DFT results

| compound | symmetry | case | lab value | theory | remark | result |
|---|---|---|---|---|---|---|
| ScNbInC | P-3m1 | - | - | DFT-PBEsol | - | mean density of states in a window of roughly ±0.2 eV centred on EF 0.434 states/eV per atom; shear modulus (VRH average) 79.87 GPa; modulus of elasticity (Hill average) 197.1 GPa; C11 240.4 GPa; C12 72.87 GPa; C13 65.97 GPa |
| A15 V3Pt | Pm-3n | at 6 GPa | V3Pt (Pm-3n) at ambient pressure: band gap = 0 eV (a metal, no gap) | vdW-DF-cx | - | computed electronic band gap 0.00 eV |
| orthorhombic Cu3BrI2 | No. 44 | - | - | DFT-r2SCAN | without LO-TO splitting | highest optical phonon frequency at Γ 156 1/cm |
| Pb2GeZnTe4 | Cmmm | - | - | PET-OMat-S (machine-learned potential) | - | shear modulus (VRH average) 17.61 GPa; modulus of elasticity (Hill average) 44.55 GPa; ν (Hill average) 0.265; polycrystalline longitudinal elastic wave velocity vl 2.810 km s⁻¹; polycrystalline transverse sound velocity 1.589 km s⁻¹; elastic Debye temperature θD 166.3 K |